Calculated properties

compound & symmetry & case & measured & theory & remark & result \\
\hline
Ta4Ni & I4/m & - & - & BEEF-vdW & - & calculated Eg 0.00 eV \\
zinc-blende magnesium selenide & F-43m & +3.38% shear strain between [001] and [110] & unstrained MgSe (zinc blende, F-43m): band gap 4.05 eV (300 K) & r²SCAN & - & calculated Eg^dir 3.216 eV \\
Ca3SiO & Pnma & -1.5% uniaxial strain along [100] & unstrained Ca3SiO (Pnma): volume 20.98 Å³/atom (diffraction) & HSE06 & - & atomic volume 20.7 Å^3/atom \\
MgTa5O12 & C2 & on the lattice of MgV5O12 & - & r²SCAN & - & average nearest-neighbour interatomic distance 1.876 Å; mean first-shell distance ⟨R⟩ for the Ta site 1.924 Å \\
LiVIrAl & F-43m & - & - & RPA@r2SCAN & - & E_form -0.62 eV per atom \\
Ca2BiI & P4/mmm & - & - & r²SCAN & - & bulk modulus K 32 GPa \\
ordered Mo0.25W0.75S1.75Te0.25 & P3m1 & - & - & HSE06+D3(BJ) & doubtful: it includes the strain energy of another functional's geometry & E_form -0.85 eV per atom \\
Sc2CI2 & P-3m1 & - & - & HSE06+D3 & - & calculated Eg 0.70 eV \\
SrPtF6 & Fm-3m & +3% biaxial strain in the (001) plane & - & HSE06 & - & density ρ 3.822 g/cc; average nearest-neighbour interatomic distance 1.997 Å; shortest Sr nearest-neighbour distance 2.383 Å; longest Sr bond length in the first coordination shell 2.520 Å; lattice strain Δd/d0 of the (001) planes -0.502 % \\
Y5Ga3 & P6_3/mcm & - & - & r²SCAN & - & E_form -0.60 eV per atom \\
LaPt2Ga2 & P4/nmm & - & - & r²SCAN & - & electronic DOS in a window of about ±0.2 eV centered on the Fermi energy 0.698 states/eV per atom \\
Ni2AgCuAl6 & P3m1 & - & - & HSE06 & doubtful: it includes the strain energy of another functional's geometry & E_form -0.38 eV per atom \\
ScCuPb & P6_3mc & - & - & WC & - & calculated Eg 0.00 eV \\
BaPbHgO2Br2 & Cm & - & - & HSE06 & doubtful & reciprocal of the direction-averaged inverse hole effective mass 1.650 m0 \\
CrB-type NbB & Cmcm & -1% uniaxial strain along [100] & unstrained NbB (Cmcm): volume 11.39 Å³/atom (diffraction) & GGA-PBEsol & - & atomic volume 11.2 Å^3/atom \\
CaTa2Sb2O11 & Cm & - & - & GGA-PBEsol & - & E_form -2.21 eV per atom \\
Ba2Ag2TiSe4S & Cm & - & - & optB88-vdW & - & electronic DOS in a window of about ±0.2 eV centered on the Fermi energy 0.124 states/eV per atom \\
ReMo2Te6 & C2/m & - & - & r²SCAN & - & electronic DOS in a window of about ±0.2 eV centered on the Fermi energy 0.564 states/eV per atom \\
MoPt3 & R-3m & - & - & HSE06 & - & bulk modulus K 279 GPa \\
ordered Hf0.5Ti0.5Au & C2/m & - & - & LDA & - & calculated Eg 0.00 eV \\
Tl2NaSbO4 & I-4 & - & - & GGA-PBEsol & - & density ρ 6.540 g/cc; average nearest-neighbour interatomic distance 2.151 Å; unit cell dimension a 5.801 Å; c lattice constant 9.317 Å; average distance from the Tl site to its 4 nearest neighbors 2.698 Å \\
YNbN2 & P3m1 & P3m1 order with 25% unlike pairs & - & GGA-PBEsol & - & calculated Eg 0.00 eV \\
Pt4AsN7 & R3 & - & - & r²SCAN & doubtful: the gap is so narrow that the bands may be inverted & CBM effective mass 0.25 m0 \\
Hf2Co2Au & P4/mbm & - & - & PET-OMat-S (machine-learned potential) & without LO-TO splitting & maximum zone-center phonon frequency (no LO-TO splitting) 232 cm^-1 \\